Computed values

HSE06 predicts that TaIrAl in P-62m (remark: doubtful: it includes the strain energy of another functional's geometry) has an E_f of -0.81 eV per atom. HSE06 gives Sr₃Ti₂SnO₉ in P3̄m1 an atomic volume of 12.3 Å3/atom. vdW-DF-C09 gives TiV₂Cu in F4̄3m a density of electronic states g(E) within roughly 0.2 eV on either side of the Fermi level of 1.093 states/eV per atom and a mean carrier speed at the Fermi energy of 2.394 10⁵ m/s. r²SCAN predicts that ζ-V₄C₃ has an E_f of -0.63 eV per atom. r²SCAN predicts that Ca₃Mg₂Cu₂P₄ in P3̄m1 has a minimum optical phonon frequency ω_min at the Γ point (imaginary modes negative) of 76.34 cm⁻¹. HSE06 gives WZrSi₂ in Imm2 a density of electronic states g(E) within roughly 0.2 eV on either side of the Fermi level of 0.318 states/eV per atom and a mean carrier speed at the Fermi energy of 5.721 10⁵ m/s. r2SCAN+D3(BJ) predicts that Ba₃SrTe₂Br₄ in Pm (remark: doubtful) has a CBM effective mass of 0.63 m_e. rev-vdW-DF2 predicts that Nb₂WAl in Fm3̄m has an atomic volume of 16.8 Å3/atom. PBEsol+SOC predicts that ReFe2Ni in P4/mmm (at 2.5 GPa) has a calculated energy band gap of 0.00 eV. optB86b-vdW predicts that Rb₂PtS₂ in Immm has a calculated minimum direct band gap of 1.832 eV. MS2 gives Pt₂Al in Fm3̄m a density of electronic states g(E) within roughly 0.2 eV on either side of the Fermi level of 0.321 states/eV per atom and a mean carrier speed at the Fermi energy of 9.631 10⁵ m/s. HSEsol+SOC gives Zr₃CuAu₅Al₃ in Imm2 a density of electronic states g(E) within roughly 0.4 eV on either side of the Fermi level of 0.227 states/eV per atom. PET-MAD-S 1.6 (machine-learned potential) gives Pb₄GeSn₃ in Amm2 (-1.6% biaxial strain parallel to (010)) a minimum optical phonon frequency ω_min at the Γ point (imaginary modes negative) of 18.85 cm⁻¹. PBEsol gives Ba₃B₂Sn₃O₁₂ in P6̄2m a B_0 of 136 GPa. PBEsol predicts that TaV2N3 in R32 has a density of electronic states g(E) within roughly 0.2 eV on either side of the Fermi level of 0.117 states/eV per atom, a G_H of 254.0 GPa, a Young's modulus E in the Hill approximation of 615.2 GPa, an elastic constant C11 of 640.8 GPa, an elastic constant C12 of 216.8 GPa and an elastic constant C13 of 149.0 GPa. HSE06 predicts that Sc₅GaN₆ in Pmmm has a calculated minimum direct band gap of 1.347 eV. HSE06+D3 predicts that sulfur (S) in C222₁ (-0.75% biaxial strain parallel to (001)) has a calculated minimum direct band gap of 2.937 eV, a strain energy per atom of 0.215 meV/atom and a mean in-plane stress σ_∥ (positive = tensile) of -0.098 GPa. r²SCAN gives GaSb₂O₄Br in P4/mmm an E_onset (α = 10 μm⁻¹) of 3.257 eV, a reflectance at 589 nm of 20.75 %, a real refractive index (589 nm) of 2.673, an extinction coefficient κ (λ = 589 nm) of 0.019, a real refractive index (193 nm) of 1.626 and an extinction coefficient κ (λ = 193 nm) of 2.135. HSE06 gives TiNbMoCu in F4̄3m ((001) biaxial strain, ε_∥ = +1%, ε_⊥ = 0) a density of electronic states g(E) within roughly 0.2 eV on either side of the Fermi level of 0.770 states/eV per atom, a mean carrier speed at the Fermi energy of 4.116 10⁵ m/s, a strain energy per atom of 3.697 meV/atom and a mean in-plane stress σ_∥ (positive = tensile) of 3.710 GPa. PBEsol+D3(BJ) predicts that CaGa₂Bi₂O₇ in R32 has an average high-frequency dielectric constant of 4.019, a polarization-averaged long-wavelength refractive index of 2.005 and a birefringence n_∥ − n_⊥ relative to the optic axis of -0.180. PET-OMAD-S (machine-learned potential) gives Y2AuIn in P4/mmm an atomic volume of 24.0 Å3/atom. optPBE-vdW gives YVCu₂Te₄ in P2/m a density of electronic states g(E) within roughly 0.2 eV on either side of the Fermi level of 0.603 states/eV per atom, a spin polarization near E_F of 80.69 % and a largest atomic spin magnetic moment of 2.202 Bohr magnetons. In experiments on Ar (Fm-3m) at ambient pressure, the optical gap is 12.06 eV (n=1 exciton in vacuum-ultraviolet absorption). HSE06+D3 predicts that Ar in P63/mmc (at 3 GPa) has a calculated energy band gap of 10.74 eV. r²SCAN gives MgCuZn2 in Cmmm (on the lattice of MgAgZn2) a density of electronic states g(E) within roughly 0.2 eV on either side of the Fermi level of 0.289 states/eV per atom, a mean carrier speed at the Fermi energy of 10.72 10⁵ m/s, a Drude ħω_p (rms average over x, y and z) of 8.445 eV and a mean ρ_0 × λ over crystal directions of 8.617 10⁻¹⁶ Ω m². LDA gives LaY₂NC₂ in P3̄m1 (+1% biaxial strain parallel to (0001)) a density of electronic states g(E) within roughly 0.2 eV on either side of the Fermi level of 1.146 states/eV per atom, a strain energy per atom of 2.272 meV/atom and a mean in-plane stress σ_∥ (positive = tensile) of 2.344 GPa. r²SCAN predicts that TiNb₂V₂N₅ in P3m1 has a density of electronic states g(E) within roughly 0.2 eV on either side of the Fermi level of 0.301 states/eV per atom. PBE0 gives Ca3AlGa2Si2TaO14 in C2 a calculated energy band gap of 6.81 eV. MACE-MPA-0 (machine-learned potential) predicts that Zr₂PdCu₃In₂ in P4̄m2 (remark: without LO-TO splitting) has a highest-frequency Γ mode without LO–TO splitting of 184 cm⁻¹. r²SCAN predicts that Be2Zn2Te3S in Cm has an E_f of -0.59 eV per atom. r²SCAN gives Sr₃Ga₂SnSi in Imm2 a minimum optical phonon frequency ω_min at the Γ point (imaginary modes negative) of 58.74 cm⁻¹. HSE06 gives Sc3Zn2Ga in P-3m1 an E_f of -0.51 eV per atom. PBEsol predicts that KNaI2Cl4 in P-1 has a CBM effective mass of 0.92 m_e.